Measurements on BiI3 (R-3) find an ionisation energy of 6 eV (film, ultraviolet photoelectron spectroscopy). According to rev-vdW-DF2, a sheet of rhombohedral BiI3 (space group R-3) (2 layers) has a VBM depth below vacuum of 6.5 eV.
According to HSE06@PBE, the (100) surface plane of alpha-cristobalite-like CO<sub>2</sub> (space group P4<sub>1</sub>2<sub>1</sub>2) (8.1 Å film) has a VBM depth below vacuum of 9.6 eV.